First-principles data

DFT-PBEsol gives Ag2CeSi2 [I4/mmm, No. 139] (remark: doubtful) an electronic DOS in a window of about ±0.2 eV centered on the Fermi energy of 1.322 states/eV per atom and an electron spin polarization in an energy window around E_F of 71.82 %.
Experimentally, Co3La2 (Cmce) has an ordered moment of 0.35 μB (powder, for Co, neutron diffraction). DFT-PBEsol gives Co3La2 [Cmce, No. 64] an electronic DOS in a window of about ±0.2 eV centered on the Fermi energy of 1.029 states/eV per atom, an electron spin polarization in an energy window around E_F of -31.36 % and a maximum local spin moment of 1.015 μ_B.
Experimentally, unstrained InMnO3 (hexagonal manganite, P63cm) has an ordered moment of 3.25 μB (for Mn, 1.5 K, neutron powder diffraction). DFT-PBEsol gives InMnO3 [P63/mmc, No. 194] (using the InCoO3 cell parameters) an electronic DOS in a window of about ±0.2 eV centered on the Fermi energy of 0.163 states/eV per atom, an electron spin polarization in an energy window around E_F of -18.28 % and a maximum local spin moment of 3.316 μ_B.
DFT (r2SCAN) predicts that IrO4Ru [Cmmm, No. 65] (-2.4% biaxial strain in (010), no Poisson relaxation) has an electronic DOS in a window of about ±0.2 eV centered on the Fermi energy of 0.408 states/eV per atom, an energy difference ΔE with respect to the unstrained lattice of 33.79 meV per atom and a mean biaxial stress (tension positive) of -22.06 GPa.
LAK predicts that BiPd4SiY4 [P4/m, No. 83] has an electronic DOS in a window of about ±0.2 eV centered on the Fermi energy of 0.529 states/eV per atom.
DFT (LDA) gives Hf2SSeTe2 [P3m1, No. 156] an electronic DOS in a window of about ±0.2 eV centered on the Fermi energy of 0.216 states/eV per atom.
DFT (r2SCAN) predicts that purple plague (AuAl2) (uniaxial strain ∥ [001]: +1.5%) has an electronic DOS in a window of about ±0.2 eV centered on the Fermi energy of 0.294 states/eV per atom, an average Fermi velocity of 11.11 10⁵ m/s, an energy difference ΔE with respect to the unstrained lattice of 0.987 meV per atom and a σ_uniaxial (tensile > 0) of 1.111 GPa.
DFT (r2SCAN) predicts that Ag6SiZn [Pmm2, No. 25] (+2.25% biaxial strain parallel to (001)) has an electronic DOS in a window of about ±0.2 eV centered on the Fermi energy of 0.238 states/eV per atom, an energy difference ΔE with respect to the unstrained lattice of 7.532 meV per atom and a mean biaxial stress (tension positive) of 3.071 GPa.